DFT results

YInGa2N4 (I-4), -3.6% biaxial strain in the (001) plane by r2SCAN (remark: without LO-TO splitting) -> maximum zone-center phonon frequency (no LO-TO splitting) 658 cm-1
Hf2InN (P63/mmc), (11-20) in-plane biaxial strain of +1% by MS-B86bl -> density of electronic states g(E) within roughly 0.2 eV on either side of the Fermi level 0.354 states/eV per atom, E_strain 2.601 meV atom⁻¹, mean biaxial stress (tension positive) 2.935 GPa
InGa3P2Sb2 (C2) by r2SCAN -> lowest Γ-point phonon frequency excluding acoustic modes (imaginary reported as negative) 65.93 cm-1
AuLa2LiO2Te2 (P-4m2) by PBEsol -> lowest Γ-point phonon frequency excluding acoustic modes (imaginary reported as negative) 39.43 cm-1
Br4Si (I-42m) by r²SCAN+D3(BJ) -> lowest Γ-point phonon frequency excluding acoustic modes (imaginary reported as negative) 38.64 cm-1
ordered Cd0.5Zn0.5Se (P-4m2), (001) in-plane biaxial strain of +1% by HSE06 -> theoretical min. direct gap 1.825 eV; vs experiment: unstrained Cd0.5Zn0.5Se (alloy, F-43m): band gap = 2.1 eV (experimental value quoted from Adachi's 2009 compilation)
AuO2Rb (C2/m) by PBEsol -> lowest Γ-point phonon frequency excluding acoustic modes (imaginary reported as negative) 62.60 cm-1, mean electronic dielectric constant ε∞ 4.222, strong-absorption onset (α = 10 μm⁻¹) 3.312 eV, optical reflectivity at a wavelength of 589 nm 17.01 %, refractive index n (λ = 589 nm) 2.403, k (589 nm) 0.022
AuI2K3 (I4/mmm) by r2SCAN -> volumetric mass density 3.708 g cm⁻³, average distance from each atom to its closest neighbor 3.435 Å, lattice constant a 4.936 Å, c 20.88 Å, average of the 6 shortest interatomic distances from the K site 3.487 Å
LuO8TaTi2 (I-4m2) by PBEsol -> bulk modulus B 201 GPa
ZnCd2SSe2 (P3m1) by mTASK -> theoretical electronic band gap 0.49 eV
ordered Ba0.5Sr0.5Te (R-3m), uniaxial [11-20] strain of +3% by r2SCAN -> c 23.62 Å, volumetric mass density 4.825 g cm⁻³, average distance from each atom to its closest neighbor 3.404 Å, shortest Ba–X distance (X in the first shell) 3.497 Å, maximum distance from Ba to its first-shell neighbors 3.526 Å, average transverse strain -0.841 %
MgAl2GeN4 (I-42m) by r2SCAN -> theoretical min. direct gap 3.956 eV